Formula & Space group & experiment & Functional & QP energy gap at the vertex-corrected QSGW level [eV] & Vertex-corrected QSGW direct band gap [eV] \\
\hline
LiNaS & P4/nmm & - & QSGW with the vertex & 5.53 & 5.53 \\
LiBO2 & Pna2_1 & LiBO2 (P21/c): optical gap 7.56 eV (vacuum-UV transmission cutoff) & QSGW with the vertex & 12.37 & 12.74 \\
cubic CsClO4 & F-43m & - & QSGW with the vertex & 9.99 & 10.02 \\
wurtzite GaAs & P6_3mc & GaAs (F-43m): band gap 1.43 eV (bulk), band gap 1.42 eV (300 K, bulk) & QSGW with the vertex & 1.57 & 1.57 \\
LaKO2 & R-3m & - & QSGW with the vertex & 6.75 & 6.75 \\
Na2SiB3 & R-3m & - & QSGW with the vertex & 1.80 & 1.98 \\